DFT results

InGaS3 (space group Cmc21), -0.75% biaxial strain in the (010) plane
functional: r²SCAN+D3(BJ)
V/N: 22.1 Å^3/atom

GaAl2N3 (space group Imm2)
functional: PBEsol
static k value: 9.0

monoclinic GaIn₃Ca₂Te₈ (space group Pm), +3.6% biaxial strain in the (010) plane
functional: r2SCAN
lowest zone-center optical phonon frequency (negative if imaginary): 21.66 cm⁻¹

orthorhombic AgCu₃Cs₄ (space group Pmm2), +2% biaxial strain in the (001) plane
functional: BEEF-vdW
remark: doubtful
ΔE vs. the undeformed cell: 1.776 meV atom⁻¹

Pt4ZnGa3Ge4 (space group P-43m)
functional: HSE06
V/N: 17.7 Å^3/atom

tetragonal B₂PAs (space group P4̄m2), at 4 GPa
functional: r2SCAN
static k value: 9.1

tetragonal Ag₂ScSr (space group P4/mmm)
functional: PET-OMAD-S (machine-learned potential)
formation energy: -0.22 eV/atom

VP4 (space group C2/c), -2.4% biaxial strain in the (100) plane
functional: PBEsol
V/N: 14.8 Å^3/atom

hexagonal Hf₂GeN (space group P6₃/mmc), -1.2% biaxial strain in the (0001) plane
functional: PBEsol
remark: without LO-TO splitting
top zone-centre optical mode: 559 cm⁻¹

tetragonal Al₂PdIr₂FeTi₂ (space group P4̄m2)
functional: MACE-MPA-0 (machine-learned potential)
lowest zone-center optical phonon frequency (negative if imaginary): 81.22 cm⁻¹

hexagonal Na3P (space group P63/mmc)
functional: SCAN
hole conductivity effective mass (directional harmonic mean): 0.442 m_0

hexagonal CdNaP (space group P6₃/mmc)
functional: LDA
calculated band gap: 0.35 eV

rhombohedral LuCsTe₂ (space group R3̄m)
functional: PET-OMAD-S+D3(BJ) (machine-learned potential)
C44: 25.83 GPa
polycrystalline Poisson's ratio ν (Hill average): 0.278
longitudinal wave speed cL in a polycrystal: 2.829 km s⁻¹
transverse elastic wave velocity in the polycrystal: 1.568 km s⁻¹
Debye temperature from elastic wave velocities: 159.3 K

trigonal Zr₂SSe₂Te (space group P3m1)
functional: LDA
remark: without LO-TO splitting
top zone-centre optical mode: 311 cm⁻¹

infinite-layer CuCaO₂, +3% biaxial strain in the (100) plane
functional: PET-OMAD-S (machine-learned potential)
ΔE vs. the undeformed cell: 13.02 meV atom⁻¹
avg. in-plane stress (+ = tension): 5.747 GPa

TaPd2Ni (space group P4/mmm), -3.6% biaxial strain in the (001) plane
functional: WC
magnetic moment per atom: 0.00 μB per atom

monoclinic Sc₂ZnGeN₄ (space group Pm)
functional: r2SCAN
remark: without LO-TO splitting
top zone-centre optical mode: 720 cm⁻¹

cubic ZnPt₆Sb (space group Fm3̄m)
functional: PET-OMat-S (machine-learned potential)
remark: without LO-TO splitting
top zone-centre optical mode: 182 cm⁻¹

gamma-Mg₂GeO₄, at 3 GPa
functional: PBEsol
V/N: 9.9 Å^3/atom
experimental value: Mg2GeO4 (Fd-3m) at ambient pressure: volume = 10.01 Å³/atom (diffraction)

rhombohedral LuRb₂CsI₆ (space group R3)
functional: PBEsol
isotropic shear modulus μ (Hill approximation): 2.84 GPa
VRH-averaged elastic modulus E: 7.75 GPa
C11: 15.79 GPa
C12: 10.71 GPa
C13: 7.88 GPa

monoclinic Al₃Ag₂LiO₆ (space group C2/m)
functional: PBEsol
me*: 0.59 m_0

cubic TiRb₂F₆ (space group Fm3̄m), on the lattice of Cs2TiF6
functional: r2SCAN
photon energy at which the absorption coefficient reaches 10 μm⁻¹: 5.870 eV
reflectance at 589 nm: 3.822 %
RI at 589 nm: 1.486
extinction coefficient κ (λ = 589 nm): 0.000
RI at 193 nm: 0.579
extinction coefficient κ (λ = 193 nm): 1.246

monoclinic YInSc₂N₄ (space group P2/m)
functional: LDA
incompressibility: 204 GPa

rhombohedral La₂Ge₂Se (space group R3̄m), at 4 GPa
functional: PBEsol
lowest zone-center optical phonon frequency (negative if imaginary): 105.8 cm⁻¹

double perovskite NbAlSr₂O₆, +0.8% uniaxial strain along [110]
functional: r2SCAN
density: 5.477 g/cm³
avg. NN distance rNN: 2.088 Å
min. Sr–1NN distance: 2.750 Å
maximum first-shell Sr–neighbour separation r_max: 2.776 Å
average lateral strain: -0.182 %

AgSeO3 (space group P21/m), +1.5% biaxial strain in the (001) plane
functional: r2SCAN
V/N: 12.7 Å^3/atom

monoclinic ZnSr₂TeO₆ (space group C2/m)
functional: r2SCAN
static k value: 16.8
experimental value: static permittivity = 14.1 (powder)

rhombohedral Ga₅N₃As₂ (space group R3m)
functional: PET-OMat-S (machine-learned potential)
lowest zone-center optical phonon frequency (negative if imaginary): 63.11 cm⁻¹

trigonal Al₂Fe₃Ge (space group P3̄m1)
functional: PBEsol+DMFT
maximum PM-phase persistent d-shell moment: 0.375 μ_B
largest instantaneous d-shell moment m_inst: 1.674 μ_B
quasiparticle mass enhancement 1/Z: 1.489

trigonal Sn₂ZrS₄Se₂ (space group P3m1), at 1 GPa
functional: PET-OMat-S+D3(BJ) (machine-learned potential)
lowest zone-center optical phonon frequency (negative if imaginary): 28.07 cm⁻¹

rhombohedral CdMgTe₂ (space group R3m)
functional: PBEsol
remark: without LO-TO splitting
top zone-centre optical mode: 249 cm⁻¹

monoclinic Nb₂GaAlO₈ (space group Cm)
functional: PBEsol
isotropic shear modulus μ (Hill approximation): 70.14 GPa
VRH-averaged elastic modulus E: 186.6 GPa
polycrystalline Poisson's ratio ν (Hill average): 0.330
longitudinal wave speed cL in a polycrystal: 7.678 km s⁻¹
transverse elastic wave velocity in the polycrystal: 3.866 km s⁻¹